Simulation summary

* Al3P2As [#156]: HSE06@PBE calculated energy gap 2.06 eV
* FePd [#166], ferromagnetic (0001) sheets with alternating magnetization: DFT-r2SCAN calculated energy gap 0.00 eV
* WMoO6 [#11], under biaxial strain of +2% in the (001) plane: rVV10 calculated energy gap 1.72 eV
* ZnCd3Te4 [#215]: DFT (LDA) calculated energy gap 0.76 eV
* PF5 [#194], +6.75% shear deformation between [1-100] and [0001]: GLLB-SC calculated energy gap 12.77 eV
* VFeN2 [P-4m2], -2% uniaxial strain along [100]: DFT-r2SCAN calculated energy gap 0.00 eV
* WMoTe4 [#187], under 6 GPa: HSE06@PBE calculated energy gap 0.74 eV
* InGaAl2N4 [#6]: PBEsol+D3(BJ) calculated energy gap 1.68 eV
* HfWVC3 [#164], P-3m1 configuration, 0% heteroatomic pairs: DFT-PBE calculated energy gap 0.00 eV
* PbB2CGe [#46], under 6 GPa: revPBE calculated energy gap 0.00 eV
* RuNi2Si6 [P-3m1], +4.5% shear strain between [11-20] and [1-100]: AM05 calculated energy gap 0.00 eV
* WMoSe4 [P-6m2], +2% biaxial strain in the (0001) plane: PBE+D3(BJ) calculated energy gap 0.75 eV; vs experiment: Mo0.5W0.5Se2 (monolayer, P63/mmc): optical gap = 1.65 eV (monolayer, 12 K, photoluminescence)